crystal	space group	functional	bulk modulus [GPa]	measured
monoclinic CaTm3HO2F6	P21/m	r2SCAN	102	-
hexagonal BaCu3Te3	P63/m	r²SCAN+rVV10	34	-
monoclinic CuTaO3	C2/m	r²SCAN+U	63	-
cubic Ba3Bi4O12	Im-3m	PBEsol	117	-
wurtzite-derived Mg2SbN3	Cmc21	r²SCAN+rVV10	127	-
ZnAl3SiN5	P2221	r2SCAN	214	-
Ba2WO5	Cmc21	r2SCAN	56	-
trigonal CsKPdC2	P3m1	r2SCAN	33	-
tetragonal CaMgAg5	I-4m2	r2SCAN	72	-
In2O3	Pbcn	r2SCAN	183	In2O3 (cubic, Ia-3): bulk modulus = 178.9 GPa
Sc10MoN11	C2/m	PBEsol	227	-
orthorhombic CuNi3O4	Cmmm	r²SCAN+U	198	-
rhombohedral TiMo2C3	R-3m	r2SCAN	331	-
hexagonal CsTa6S8	P-6	PBEsol	121	-
monoclinic Sr2AlSiBO7	P21	r2SCAN	123	-
cubic yttrium(III) oxide	Ia-3	r2SCAN	149	bulk modulus = 149.5 GPa (single crystal, Brillouin scattering)
trigonal NaSc5Ni4Bi4Te2	P3m1	r2SCAN	63	-
tetragonal Sc5As4Se	I4/m	r2SCAN	92	-
ZrTi5C3	C2/m	r2SCAN	185	-
thortveitite (scandium disilicate)	-	r2SCAN	173	-
orthorhombic LiInGaAsS2	Imm2	r2SCAN	49	-
tetragonal Pt2US4	I41/a	r2SCAN	104	-
monoclinic MnIr2Se4	P2/m	r2SCAN	115	-
tetragonal ZnBe7O8	P-42m	r2SCAN	213	-
rhombohedral ZrMoC2	R-3m	PBEsol	301	-
rhombohedral Ca2Zr3C2O3	R-3m	r2SCAN	170	-
tetragonal barium metatantalate	P4/mmm	r2SCAN	213	-
PbNi2F6	P-31m	r²SCAN+U	81	-
alpha-MoO3	Pnma	r²SCAN+D4	54	-
tetragonal ordered Cd0.5Zn0.5Se	I-42d	r²SCAN+rVV10	61	-
trigonal ZnIn6SiAs2Se9	P3m1	r²SCAN+rVV10	30	-
tetragonal Nb5AlSb2	I4/mcm	r²SCAN+rVV10	175	-